First-principles data

[DFT-r2SCAN] Mg2CdZnTeSO2 in Pm, No. 6: mean atomic volume = 18.9 Å3/atom
[DFT-PBEsol] SrAuSi3 in I4mm, No. 107: mean atomic volume = 19.0 Å3/atom
[MACE-MPA-0 (machine-learned potential)] MgCd2Zn3O6 in Pm, No. 6: mean atomic volume = 11.6 Å3/atom
[PBE+D3(BJ)] Sb4SeS2Te3 in P1, No. 1: mean atomic volume = 28.3 Å3/atom
[PBE+D3(BJ)] TiSn2SSe5 in Cm, No. 8: mean atomic volume = 23.5 Å3/atom
[DFT-PBE] Ni3Sn2S2 in R-3m: mean atomic volume = 16.9 Å3/atom [experiment: volume 16.25 Å³/atom (diffraction)]
[DFT-PBE] Si2GeO6 in C2, No. 5: mean atomic volume = 13.7 Å3/atom
[MACE-MPA-0 (machine-learned potential)] Ga2AlInO6 in Cm, No. 8: mean atomic volume = 11.6 Å3/atom
[DFT-PBEsol] Sb2NbVO10 in Pm, No. 6: mean atomic volume = 14.7 Å3/atom
[PET-OMat-S (machine-learned potential)] KBiPb in Imma, No. 74: mean atomic volume = 37.0 Å3/atom
[DFT-PBE] CdHgSe2 in P-4m2, No. 115: mean atomic volume = 30.3 Å3/atom
[MACE-MPA-0 (machine-learned potential)] rock-salt LuN: mean atomic volume = 13.3 Å3/atom [experiment: volume 13.53 Å³/atom (diffraction)]